Simulation summary

Formula, Symmetry, Case, Functional, Remark, Formation energy [eV/atom], measured
AlTaC2, "P3m1, #156", -, rSCAN, doubtful: it includes the strain energy of another functional's geometry, -0.12, -
HfZrTi2Si8, Amm2, -, DFT (PBE), doubtful: it includes the strain energy of another functional's geometry, -0.58, -
BaGdSi4N7, "P6_3mc, #186", -, PBE+U, -, -1.42, -
EuTiO2S, "P4/mmm, #123", -, DFT (PBEsol), -, -2.60, -
AlB5N6, "P-6m2, #187", -, DFT-LDA, -, -0.96, -
ordered NaTa0.5Nb0.5O3, "P4mm, #99", -, DFT (PBE), -, -2.59, -
Y3ScO6, "P3m1, #156", -, MACE-MPA-0 (machine-learned potential), -, -3.60, -
Sr2ZrTiO6, P4/mmm, -, SCAN, doubtful: it includes the strain energy of another functional's geometry, -3.56, -
YGa3Al4N8, Pm, -, DFT (PBEsol), -, -1.10, -
HfTiO4, I-4m2, -, DFT-LDA, -, -3.68, "HfTiO4 (orthorhombic alpha-PbO2 type, disordered, Pbcn): formation enthalpy = -2034 kJ/mol (powder, 298 K, oxide-melt solution calorimetry with tabulated oxide enthalpies)"
ordered Hf0.5Zr0.5S1.5Se0.5, -, two-dimensional structure, rev-vdW-DF2, doubtful: it includes the strain energy of another functional's geometry, -1.54, -
cubic ReO3, "Pm-3m, #221", R-3c symmetry prior to optimization, DFT (PBEsol), -, -1.72, "formation enthalpy = -610.9 kJ/mol (cubic, 298 K)"